Simulation summary

r2SCAN meta-GGA gives AlInN4Sc2 [Cm] a ΔH_f of -1.35 eV/atom. MACE-MPA-0 (machine-learned potential) gives a (10-10) slab of hcp Pb [P63/mmc] (d_slab = 12.0 Å) an E_surf of 0.27 J m-2. In experiments on Pb (Fm-3m), the mean surface energy is 0.56 J/m² (generally measured just below the melting point). DFT (PBE) gives the (110) surface of Li2PdAl [F-43m] (4.3 Å film) (remark: doubtful) a N(E) within ~0.2 eV of E_F of 0.396 states/eV per atom. HSE06@PBE gives a neutral Si vacancy (V_Si) in N2OSi2 [Cmc21] (30-atom supercell) a calculated widest DOS gap near the Fermi level E_F of 4.159 eV, a calculated energy of the lowest unoccupied state relative to the highest occupied state of 1.139 eV, a M_tot per cell of 4 Bohr magnetons and a maximum local spin moment of 0.357 Bohr magnetons. DFT (PBE) gives CdMgMoO8W [P2] a m_e* of 1.90 mₑ. vdW-DF gives a (100) film of Ga2Al3As5 (about 8 Å thick ({110} on the underlying cubic axes), with Sb for the outermost As) an electron affinity of 3.79 eV. DFT (PBEsol) predicts that Bi8I2KNaO12 [Immm] has a ΔH_f of -1.12 eV/atom. rigid-ion Morse (force field) gives MgO3Si [C2/m] a volume per atom of 10.2 Å³ per atom. Experiment gives MgO3Si (Pbca) a volume of 10.42 Å³/atom (diffraction). rSCAN gives the (11-20) surface of CdHgTe2 [R3m] (4.7 Å film) (remark: doubtful: it includes the strain energy of another functional's geometry) an E_surf of 0.17 J m-2. DFT (PBEsol) gives a neutral Si vacancy (site 2 of 2) in VSiC2 [P3m1] (32-atom cell) an average displacement of first-nearest-neighbor atoms away from the defect site of 0.250 Å and a maximum host-atom displacement Δr_max of 0.470 Å. MACE-MPA-0 (machine-learned potential) predicts that a neutral Cu vacancy (V_Cu) in Ba2Cu2LaO8Ta [P4/mmm] (pure-element reservoirs, 28-atom supercell) has a formation energy E_f of 0.98 eV. DFT (PBEsol) predicts that a (100) slab of B19 PtTi (d_slab = 13.7 Å) has an E_surf of 2.07 J m-2.